First-principles data

formula; symmetry; case; lab value; theory; remark; volume per atom [Å³/atom]
Ga4SbAs3; Cm; uniaxially strained by +1.5% along [001]; -; GFN1-xTB (tight binding); -; 25.5
CuAu-type IrNb; -; uniaxially strained by +2% along [001]; unstrained IrNb (P4/mmm): volume 15.65 Å³/atom (diffraction); DFT (PBEsol); -; 15.6
TiZr3O; Pm-3m; -; -; DFT (PBEsol); -; 17.4
PbB2ZrO6; R-3; -; -; PET-OMAD-S (machine-learned potential); -; 12.3
Mn2PtCo; I-4m2; -; -; DFT (PBEsol); doubtful: it relaxed to a cell whose proportions differ from the given one's by over 8%; 12.2
HgRuBa2N; P4/mmm; -; -; HSE06 hybrid DFT; -; 25.8
Na2SnI4; Cmmm; -; -; DFT (PBEsol); -; 37.2
BaP2O6; C2/c; -; BaP2O6 (P212121): volume 14.08 Å³/atom (diffraction); DFT (PBEsol); -; 12.7
RhNi5MnTa; Pmmm; uniaxially strained by +1.6% along [010]; -; MS1; -; 12.1
In2Zr5Ge; I4/mmm; -; -; r2SCAN meta-GGA; -; 21.1
Ta4Sn4TeSe3; I4mm; +1% isotropic strain within the (001) plane; -; HSE06+D3(BJ); -; 21.8
Ti5Zr2C3N4; R3m; +1.2% isotropic strain within the (0001) plane; -; PET-OMat-S (machine-learned potential); -; 10.8
Cr2MoTiN4; Pmm2; at 4.5 GPa; -; r2SCAN meta-GGA; -; 9.3
Ir5ZrHf4; P4/mmm; -; -; r2SCAN meta-GGA; -; 17.3
C14H16Cu2N8S4; P-1; at 0.5 GPa; C14H16Cu2N8S4 (P-1) at ambient pressure: volume 11.05 Å³/atom (100 K, diffraction); CHGNet 0.3.0+D3(BJ) (machine-learned potential); -; 9.4
PtSCl2; P-1; -1.2% isotropic strain within the (100) plane; -; vdW-DF-C09; doubtful: it relaxed to a cell whose proportions differ from the given one's by over 8%; 20.7
Mo2VTiN4; P3m1; -; -; PET-MAD-S 1.6 (machine-learned potential); -; 9.6
WNi7; Fm-3m; +2.4% uniaxial strain along [111]; -; SevenNet-l3i5 (machine-learned potential); -; 11.4
hexagonal close-packed Ni; -; -; Ni (Fm-3m): volume 10.94 Å³/atom (293 K, diffraction); r2SCAN meta-GGA; -; 10.6
Sr3Ca3As4Bi2; P-62m; -; -; DFT (PBEsol); -; 30.6
FeSi5; I4/mcm; -; -; HSE06 hybrid DFT; -; 12.8
Lu2AsBi; P4/nmm; -; -; HSE06 hybrid DFT; -; 30.3
PbAgLu; P63mc; -; -; r2SCAN meta-GGA; -; 24.0
Pb2Cd2SeTe3; Amm2; -; -; DFT (PBEsol); -; 38.2
InKI3; R3; -; -; HSE06 hybrid DFT; -; 45.8
HfAgScS4; Imma; uniaxially strained by -3% along [010]; -; r2SCAN meta-GGA; -; 21.6
Al5Ni2PtCo2; P4/mmm; -; -; DFT (PBEsol); -; 12.1
HfTi2SrO6; P4/mmm; at 4 GPa; -; DFT-LDA; -; 10.9
Au2Ag5; I4/mmm; +1% isotropic strain within the (100) plane; -; r2SCAN meta-GGA; -; 17.5
Pd5NiSi3; I-4m2; -; -; r2SCAN meta-GGA; -; 14.8
Ag3CuSe2; R32; -; -; PET-OMAD-S (machine-learned potential); -; 20.2
In2AlPdRh2Zr3; Amm2; -2% isotropic strain within the (001) plane; -; r2SCAN meta-GGA; -; 18.1